First-principles data

At the PBE level, B2 FeCo (#221) (remark: doubtful) shows a density of electronic states g(E) within roughly 0.2 eV on either side of the Fermi level of 0.719 states/eV per atom. According to PBE+D3(BJ), VPtS₂Se₂ (#10) has an E_f of -0.5 eV/atom. At the PBE+D3(BJ) level, hexagonal lanthanum oxide (#164) ((0001)-plane biaxial strain: +2.25%) shows an E(ε) − E(0) of 11.26 meV per atom and an average in-plane stress (tensile positive) of 4.747 GPa. According to LDA (VWN), Ru₂PtAg (#156) has a density of electronic states g(E) within roughly 0.4 eV on either side of the Fermi level of 0.705 states/eV per atom. According to PBEsol, a sheet of PtO2 (+0.8% biaxial strain in its plane) has an E(ε) − E(0) of 1.742 meV per atom and a mean in-plane stress (σ_xx + σ_yy)/2 (negative in compression) of 1.433 N/m. At the PBE+D3(BJ) level, VSSe (#186) shows a density of electronic states g(E) within roughly 0.2 eV on either side of the Fermi level of 0.425 states/eV per atom, a spin polarization near the Fermi level of -33.65 % and a maximum site-projected spin moment of 0.753 μ_B. According to PET-MAD-S 1.6 (machine-learned potential), a two-dimensional structure of Ta₂Se₃S (remark: without LO-TO splitting) has a top zone-centre optical mode of 335 cm-1. At the LDA level, LuAuGe (#186) shows an E_f of -0.8 eV/atom. According to PET-OMAD-S (machine-learned potential), CsSn₂Br₅ (#140) has a cell volume per atom of 33 Å3/atom. In experiments on CsSn2Br5 (I4/mcm), the volume is 34.36 Å³/atom (diffraction). At the r2SCAN level, CsKH₆SnO₆ (#146) ((0001)-plane biaxial strain: +3%) shows a cell volume per atom of 12 Å3/atom. At the SevenNet-0 (machine-learned potential) level, lithium tetrafluoroaluminate (#166) (remark: without LO-TO splitting) shows a top zone-centre optical mode of 709 cm-1. At the RPBE level, strontium zirconium selenide (#194) (remark: doubtful) shows a density of electronic states g(E) within roughly 0.2 eV on either side of the Fermi level of 0.182 states/eV per atom. According to PBE, double perovskite strontium gallium tantalate (#225) (remark: doubtful) has a directionally averaged hole effective mass (harmonic mean) of 1.203 mₑ. According to PBE, TiZrCu (#107) has a cell volume per atom of 18 Å3/atom. At the LDA level, La₂GaInO₆ (#123) shows a frequency of the lowest Γ-point optical mode (negative values denote imaginary frequencies) of -180.4 cm-1. According to PET-MAD-S 1.6 (machine-learned potential), CuPt-ordered InGaSb₂ has an E_f of -0.2 eV/atom. At the optB88-vdW level, ScV₂N₂Br (#187) (+3% uniaxial strain parallel to [11̄00]) shows a density of electronic states g(E) within roughly 0.2 eV on either side of the Fermi level of 0.833 states/eV per atom, an E(ε) − E(0) of 8.330 meV per atom and a uniaxial tensile stress (negative in compression) of 6.590 GPa. At the PET-OMat-S (machine-learned potential) level, MnCoSeTe (#156) (+1% uniaxial strain parallel to [0001]) shows a cell volume per atom of 18 Å3/atom. According to LDA, GaY₂BN₄ (#156) has a CBM effective mass of 0.16 mₑ. According to PBE0, hexagonal gadolinium oxide (#164) has a computed VBM–CBM gap of 6.2 eV. As measured, Gd2O3 (Ia-3) has a band gap of 5.4 eV (at an unstated temperature). At the PBE+D3(BJ) level, WMoSe3Te (P3m1) (-1.2% biaxial strain in the (0001) plane) shows a CBM effective mass of 0.51 mₑ. According to r2SCAN, a two-dimensional structure of YSnSbS₄ (constrained to the ScSnSbS₄ lattice) has a directionally averaged hole effective mass (harmonic mean) of 0.351 mₑ. According to r2SCAN, RuPdIrSi6 (P3m1) has a density of electronic states g(E) within roughly 0.2 eV on either side of the Fermi level of 0.324 states/eV per atom. At the LDA level, Sc₅Al₃N₈ (#166) shows a computed VBM–CBM gap of 0.3 eV.